Cd2ZnS2Se (Cmc21)
functional: PBEsol
volume per atom: 24 Å3/atom

zinc telluride (P6₃/mmc), pressurized to 4 GPa
functional: TM
volume per atom: 26 Å3/atom
experimental value: ZnTe (F-43m) at ambient pressure: volume 28.22 Å³/atom (diffraction)

Ta-Ir-Mg compound TaIr₃Mg₂ (P4/mmm), pressurized to 5 GPa
functional: r2SCAN+rVV10
volume per atom: 15 Å3/atom

Hf-Zn-Al compound Hf₅Zn₄Al (P4/mmm)
functional: PBEsol
volume per atom: 17 Å3/atom

scandium oxide ScO₃ (Cmcm)
functional: r²SCAN
volume per atom: 10 Å3/atom

strontium aluminum phosphide SrAl₂P₂ (P6₃/mmc)
functional: LAK
volume per atom: 23 Å3/atom

lithium orthovanadate (I4̄2m)
functional: MACE-MPA-0 (machine-learned potential)
volume per atom: 11 Å3/atom
experimental value: Li3VO4 (Pmn21): volume 10.65 Å³/atom (diffraction)

Hf-Zr-Pt-Bi compound HfZr₂Pt₄Bi₄ (I4̄2m)
functional: r²SCAN
volume per atom: 25 Å3/atom